Calculated properties

formula  symmetry  case  functional  calculated least direct gap [eV]  expt.
γ-Ag2WO4  Fd-3m  on the r2SCAN structure  LC-ωPBE  8.75  band gap = 3.21 eV (powder, diffuse reflectance)
marshite (copper(I) iodide)  -  -  r²SCAN-L  1.43  band gap = 3.06 eV (sphalerite, 298 K)
Bi2Mg2Ca  P-3m1  structure from r2SCAN with the rVV10 vdW correction  HISS  1.44  -
Mo3Ni2O8  P63mc  -  BLYP  0.47  -